- Ag₂Zn₂AlGaTe₆ (space group P1): r²SCAN50 volume 29.6 Å³ per atom
- BSi₂P (space group I4̄2d), +2.4% [100] uniaxial strain: PET-MAD-S 1.6+D3(BJ) (machine-learned potential) volume 15.1 Å³ per atom
- Ca₂IrZn₆ (space group P3̄m1): r²SCAN+rVV10+SOC volume 17.4 Å³ per atom
- SrCaO4 (space group C2), -3% biaxial strain in the (001) plane: r2SCAN volume 13.5 Å³ per atom
- hcp Ru (space group P63/mmc), +2% uniaxial strain along [1-100]: AM05 volume 13.3 Å³ per atom [experiment: unstrained Ru (P63/mmc): volume 13.57 Å³/atom (diffraction)]
- Ga2S3 (space group C2/m): rVV10 volume 23.2 Å³ per atom [experiment: Ga2S3 (Cc): volume 21.34 Å³/atom (294 K, diffraction)]
- CoPt3 (space group C2/m), +1.2% biaxial strain in the (001) plane: MEAM (force field) volume 14.5 Å³ per atom [experiment: unstrained CoPt3 (Pm-3m): volume 14.06 Å³/atom (diffraction)]
- SrAgAsO₄ (space group Cmcm): r²SCAN+D3(BJ)-ATM volume 15.0 Å³ per atom